When the SnHfO4(100) surface in Cmmm (d_slab = 13.5 Å) is calculated with r²SCAN, the surface energy is 1.18 J/m2.
When the rock salt BaSe(001) surface in Fm-3m (d_slab = 16.4 Å) is calculated with PBEsol, the mean distance to the nearest neighbour is 3.239 Å, the distance between the film's outermost nuclei is 13.07 Å and the shortest distance between two atoms is 3.211 Å.
We ran PW91 on Zn2BeS2Se in P3m1 (remark: doubtful: it includes the strain energy of another functional's geometry) and found that its formation energy is -0.80 eV/atom.
As measured, bulk Cu (phase not stated) has a band gap of 0 eV (a metal, no gap). When the (0001) surface of hcp Cu in P63/mmc (22.7 Å film) is calculated with MS2, the calculated band gap is 0.00 eV.
When the In3AsP2(110) surface in P4mm (d_slab = 5.6 Å) is calculated with PBE, the surface energy is 0.29 J/m2.
We ran PBE on the (010) surface of MoPt2-type VPt2 in Immm (9.6 Å film) and found that its density of states within about 0.2 eV of the Fermi level is 1.202 states/eV per atom.
We ran r²SCAN on the Al_Sb× defect in InAlSbBi in R3m (28-atom supercell, referenced to the pure elements) (remark: doubtful: it includes the strain energy of another functional's geometry) and found that its formation energy is 2.16 eV.
When the S_Se× defect (next to 3 Be and 1 Cd) in Cd3BeS2Se2 in P3m1 (32-site supercell) is calculated with PBE0@PBE, the calculated widest gap near the Fermi level is 2.465 eV and the calculated gap between filled and empty levels is 2.465 eV.
We ran r²SCAN on the Ag_Si× defect in Ag2SrSi2 in I4/mmm (25-site supercell) and found that its mean outward shift of the defect site's first shell of neighbours is 0.181 Å and its largest shift of a host atom is 0.209 Å.
We ran HSE06@PBE on the hexagonal Na3P(0001) surface (d_slab = 4.4 Å) (remark: doubtful: the k-mesh, or the interpolation on it, may be too coarse) and found that its calculated smallest direct gap is 1.025 eV.
In experiments on BaTaS3 (P63/mmc), the volume is 23.31 Å³/atom (diffraction). When BaTaS3 in P63/mmc is calculated with PBEsol, the volume is 22.6 Å³/atom.
When the MoVN2(10-10) surface in P-3m1 (d_slab = 7.3 Å) is calculated with r²SCAN, the density of states within about 0.2 eV of the Fermi level is 0.636 states/eV per atom.
We ran r²SCAN on a two-dimensional structure of ordered W0.5Mo0.5O3 in Pm (2-layer slab) and found that its mean electron effective mass is 0.56 m_e.
We ran PBEsol on the Na_Ca× defect in LuCaNa3Se4 in P-43m (36-site supercell) and found that its calculated widest gap near the Fermi level is 2.302 eV and its calculated gap between filled and empty levels is 0.000 eV.
We ran r²SCAN on the V_Ge× defect (site 1 of 6) in ordered Sn0.25Si0.25Ge0.5 in Pm (24-atom supercell, referenced to the pure elements) and found that its formation energy is 1.47 eV.
In the lab, the (110) surface of GaAs (F-43m) shows an electron affinity of 4.07 eV (single crystal, (110) face, photoelectric threshold minus gap). When the (110) surface of zinc-blende GaAs in F-43m (4.1 Å film) is calculated with WC, the electron affinity is 3.62 eV.
We ran r²SCAN on the Ir_Ru defect in Al2AgNiRu in I4mm (sublattice concentration 1/5) and found that its density of states within about 0.4 eV of the Fermi level is 0.395 states/eV per atom.
We ran HSE06 on the c-BP(110) surface (d_slab = 9.6 Å) and found that its electron affinity is 4.82 eV.
When the ordered Ge0.5Si0.5O2(001) surface in P2_1 (d_slab = 7.1 Å) is calculated with PBE0@PBE, the electron affinity is 4.53 eV.
We ran PBE on the (111) surface of RuAg2 in Fm-3m (3.6 Å film) (remark: doubtful) and found that its work function is 4.44 eV.
When the ordered Mg0.5Cd0.5Te(11-20) surface in P3m1 (d_slab = 4.6 Å) is calculated with PBE+D4, the electron affinity is 3.14 eV.
We ran r²SCAN+rVV10 on a neutral O vacancy (site 3 of 3) in TiSi3O8 in Cmmm (24-atom cell, from the pure elements) (remark: doubtful: it includes the strain energy of another functional's geometry) and found that its formation energy is 6.75 eV.
Experimentally, Si2N2O (Cmc21) has a volume of 11.82 Å³/atom (diffraction). We ran MACE-MPA-0 (machine-learned potential) on Si2N2O in Cmc21 and found that its volume is 12.2 Å³/atom.
We ran PBEsol on the B2 AlRu(110) surface in Pm-3m (d_slab = 16.8 Å) and found that its work function is 4.82 eV.